CaKAs (P4/nmm); DFT-HSE06; formation energy from the elements: -0.95 eV atom⁻¹
BeMg2S3 (Cc), applied [010]–[001] shear of +4.5%; r2SCAN+D3(BJ); calculated band gap: 3.73 eV
2H-Au; DFT-r2SCAN (remark: doubtful: the k-mesh, or the interpolation on it, may be too coarse); unit-cell parameter c: 4.872 Å [experiment: a = 2.9, c = 4.88 Å (diffraction)]
Pb2BO3Br (P321); DFT (LDA); bulk modulus K: 38 GPa
CuP (Cmcm); DFT-PBEsol; orientationally averaged unscreened plasma frequency: 6.735 eV; mean ρ_0 × λ over crystal directions: 9.520 10⁻¹⁶ Ω m²
ordered CaS0.5Se0.5 (R-3m), +1.5% (0001) biaxial strain; rSCAN; strain energy per atom: 3.521 meV/atom; direction-averaged in-plane stress σ_ip (positive for tension): 1.579 GPa
InCuPd4 (P3m1); DFT-PBEsol; elastic stiffness coefficient c13: 129.2 GPa; elastic stiffness coefficient c33: 261.0 GPa; elastic stiffness coefficient c44: 45.57 GPa; orientationally averaged unscreened plasma frequency: 4.194 eV; unscreened plasma energy in the basal plane: 4.574 eV; ω_p ∥ c: 3.305 eV
Hg5S4Se (Imm2); Stillinger-Weber (force field); bulk modulus K: 65 GPa
TaAgTlKSe4 (I222); TM; formation energy from the elements: -0.68 eV atom⁻¹
SnCaLi2Te2Se2 (Fmm2); DFT-HSE06; calculated smallest direct gap: 1.653 eV
RuNbSi (P-6m2), lattice fixed to that of NbRuGe; rMS-RPBEl; density of electronic states g(E) within roughly 0.2 eV on either side of the Fermi level: 0.526 states/eV per atom; Fermi-surface average of v_F: 5.405 10⁵ m/s
ordered Si0.5Sn0.5 (Pmm2); DFT-r2SCAN (remark: without LO-TO splitting); maximum zone-center phonon frequency (no LO-TO splitting): 438 cm^-1
α-SeO2, -2% (001) biaxial strain; r2SCAN+D3(BJ); strain energy per atom: 2.437 meV/atom; direction-averaged in-plane stress σ_ip (positive for tension): -1.404 GPa
CdMg2O3 (I4/mmm); PBEsol0; calculated band gap: 3.45 eV
Mg2Li2SbP (P4mm); TASK; m_e*: 0.71 m₀
RhKSe2 (P-3m1); DFT-PBEsol; calculated smallest direct gap: 0.982 eV